Task: estimate the HSE result for a (010) film of TiRh2 (about 12 Å thick, with Mn for the outermost Ti).
Answer: density of states within about 0.2 eV of the Fermi level 0.655 states/eV per atom, spin polarisation near the Fermi level -1.39 % and largest spin moment on one atom 4.425 μB

Q: What does HSE give for the (101) surface of TiNi2Si3 (I4/mmm) (3.7 Å film)?
A: The density of states within about 0.2 eV of the Fermi level is 0.375 states/eV per atom.

Q: What does PBEsol+D3(BJ) give for the Sn_Ga defect (site 1 of 4) in ordered GaP₀.₂₅Sb₀.₇₅ (R3m, rhombohedral) (substituted fraction x = 1/16)?
A: The density of states within about 0.4 eV of the Fermi level is 0.147 states/eV per atom.

Q: What does OFR2 give for V2MoSi (Ama2) (remark: doubtful: it includes the strain energy of another functional's geometry)?
A: The formation energy is -0.49 eV per atom.

In the lab, LiIO3 (P63) shows a volume of 13.44 Å³/atom (diffraction).
Task: estimate the GGA-PBEsol result for hexagonal LiIO₃.
Answer: volume 12.8 Å³ per atom

Q: What does rVV10 give for ordered Ta₀.₂₅Nb₀.₇₅S₂ (R3̄m, rhombohedral)?
A: The volume is 20.4 Å³ per atom.

Task: estimate the HSE result for the V_Rh⁰ defect in Rh₄ZnGe₂ (P4/mmm, tetragonal) (relative to the pure elements, supercell of 28 atoms) (remark: doubtful: it includes the strain energy of another functional's geometry).
Answer: formation energy 1.79 eV

Task: estimate the LDA (VWN) result for a (101)-oriented surface of MgS (P4₂/mnm, tetragonal) (slab thickness = 10.5 Å) (remark: doubtful: it includes the strain energy of another functional's geometry).
Answer: surface energy 0.69 J/m²

Q: What does MACE-MPA-0 (machine-learned potential) give for Nb3WMo8 (Immm)?
A: The formation energy is -0.09 eV per atom.

Task: estimate the SCC-DFTB (tight binding) result for a (101̄1)-oriented surface of hcp Ag (P6₃/mmc, hexagonal) (slab thickness = 10.9 Å).
Answer: density of states within about 0.2 eV of the Fermi level 0.332 states/eV per atom

Q: What does vdW-DF-C09 give for a (110)-oriented surface of Sr₃YZn₄ (P4/mmm, tetragonal) (slab thickness = 10.6 Å)?
A: The calculated band gap is 0.00 eV.

Task: estimate the vdW-DF2 result for a (010)-oriented surface of CrCo₅ (Cm, monoclinic) (slab thickness = 3.7 Å) (remark: doubtful: it includes the strain energy of another functional's geometry).
Answer: surface energy 2.09 J/m²